First-principles data

* TaC (space group P-6m2, #187), same cell size and shape as WC: DFT-LDA density of states N(E) averaged over approximately E_F ± 0.2 eV 0.678 states/eV per atom, average Fermi velocity 4.352 10⁵ m/s
* Li3Ga2 (space group R-3m, #166): DFT (PBE) density of states N(E) averaged over approximately E_F ± 0.2 eV 0.194 states/eV per atom
* MoP (space group I41md): DFT (PBE) density of states N(E) averaged over approximately E_F ± 0.2 eV 0.626 states/eV per atom, average Fermi velocity 3.862 10⁵ m/s
* alpha-Ti, biaxial ε_∥ = +1.6%, (0001) plane: DFT (PBEsol) density of states N(E) averaged over approximately E_F ± 0.2 eV 1.077 states/eV per atom, average Fermi velocity 2.714 10⁵ m/s, ħω_p (directional average) 3.962 eV, basal-plane Drude plasma energy ħω_p 4.019 eV, c-axis unscreened plasma energy 3.847 eV, orientation-averaged ρλ product 11.41 10⁻¹⁶ Ω m²; vs experiment: unstrained Ti (P63/mmc): plasma energy = 2.52 eV (Drude fit by eye to infrared optical constants)
* Mo2AlN (space group P63/mmc, #194): DFT (PBEsol) density of states N(E) averaged over approximately E_F ± 0.2 eV 0.787 states/eV per atom
* TiMoC (space group I-4m2, #119): DFT (PBEsol) density of states N(E) averaged over approximately E_F ± 0.2 eV 0.582 states/eV per atom, Hill-averaged shear modulus G_H 103.4 GPa, polycrystalline Young's modulus (Hill) 266.7 GPa, elastic constant C11 471.6 GPa, elastic constant C12 115.5 GPa, elastic constant C13 127.2 GPa
* hcp Tc (space group P63/mmc): DFT (PBEsol) density of states N(E) averaged over approximately E_F ± 0.2 eV 0.970 states/eV per atom, average Fermi velocity 5.174 10⁵ m/s, Hill-averaged shear modulus G_H 153.9 GPa, polycrystalline Young's modulus (Hill) 399.5 GPa, elastic constant C11 534.6 GPa, elastic constant C12 245.9 GPa; vs experiment: shear modulus = 123 GPa (hcp, polycrystal, 298 K), Young's modulus = 322 GPa (hcp, polycrystal, 298 K)
* B2 CoAl (space group Pm-3m): rVV10 density of states N(E) averaged over approximately E_F ± 0.2 eV 0.439 states/eV per atom, average Fermi velocity 2.785 10⁵ m/s, ħω_p (directional average) 3.947 eV, orientation-averaged ρλ product 17.19 10⁻¹⁶ Ω m²
* rock-salt ScSe (space group Fm-3m): DFT-LDA density of states N(E) averaged over approximately E_F ± 0.2 eV 0.575 states/eV per atom, average Fermi velocity 6.802 10⁵ m/s, ħω_p (directional average) 6.162 eV, orientation-averaged ρλ product 9.310 10⁻¹⁶ Ω m²
* B2 RuAl (space group Pm-3m): DFT (PBEsol) density of states N(E) averaged over approximately E_F ± 0.2 eV 0.773 states/eV per atom, average Fermi velocity 5.687 10⁵ m/s, Hill-averaged shear modulus G_H 116.9 GPa, polycrystalline Young's modulus (Hill) 298.0 GPa, elastic constant C11 342.0 GPa, elastic constant C12 159.8 GPa; vs experiment: shear modulus = 106 GPa (polycrystal, experimental column of Table 8), Young's modulus = 267 GPa
* LaPd2 (space group P6/mmm): LDA (VWN) density of states N(E) averaged over approximately E_F ± 0.2 eV 0.623 states/eV per atom, average Fermi velocity 4.164 10⁵ m/s
* Ta3Ag (space group Pm-3m, #221): PW91 density of states N(E) averaged over approximately E_F ± 0.2 eV 1.166 states/eV per atom, average Fermi velocity 3.803 10⁵ m/s
* Ag2InGe (space group P4/mmm, #123): DFT (r2SCAN) density of states N(E) averaged over approximately E_F ± 0.2 eV 0.324 states/eV per atom, average Fermi velocity 11.02 10⁵ m/s, ħω_p (directional average) 8.073 eV, basal-plane Drude plasma energy ħω_p 8.401 eV, c-axis unscreened plasma energy 7.375 eV, orientation-averaged ρλ product 9.499 10⁻¹⁶ Ω m²
* NbRuPtCu (space group P4mm, #99), same cell size and shape as NbRuPtAl: DFT-LDA density of states N(E) averaged over approximately E_F ± 0.2 eV 0.946 states/eV per atom, average Fermi velocity 3.783 10⁵ m/s
* CdO (space group Fm-3m): DFT (PBEsol) (remark: doubtful) density of states N(E) averaged over approximately E_F ± 0.2 eV 0.044 states/eV per atom
* tetragonal Pt2Si, at 7.5 GPa: r2SCAN+SOC density of states N(E) averaged over approximately E_F ± 0.2 eV 0.253 states/eV per atom, average Fermi velocity 9.777 10⁵ m/s